DFT results

rock-salt neptunium arsenide | HISS (remark: without LO-TO splitting) | top zone-centre optical mode 197 cm^-1
Cd3Hg3S2Te4 (P3m1) | DFT-PBEsol | volume 31 Å^3/atom
Sc3Ni2Hg (P4/mmm) | DFT-PBEsol | volume 17 Å^3/atom
cadmium sulfide (#160), +3% uniaxial strain parallel to [1-100] | DFT-r2SCAN | harmonic mean of the directional hole effective masses 0.416 mₑ | strain energy per atom 3.336 meV/atom | stress along the uniaxial loading direction (positive for tension) 1.517 GPa [lab value: unstrained CdS (wurtzite, P63mc): hole mass 0.8 m_e]
Si₃As₄ (#215) | PET-MAD-S 1.6 (machine-learned potential) (remark: without LO-TO splitting) | top zone-centre optical mode 434 cm^-1
MnFe₂PtNi₂ (#99), +2% biaxial strain parallel to (001) | DFT (LDA) (remark: doubtful) | density of states within about 0.4 eV of the Fermi energy 1.154 states/eV per atom | maximum spin magnetic moment on a single atom 3.022 μ_B
PtMo₂Si₂ (#12) | PET-OMat-S (machine-learned potential) | compression modulus 207 GPa
carbon dioxide (#136), pressurized to 6 GPa | rVV10 | volume 11 Å^3/atom [lab value: CO2 (Pa-3) at ambient pressure: volume 14.82 Å³/atom (150 K, diffraction)]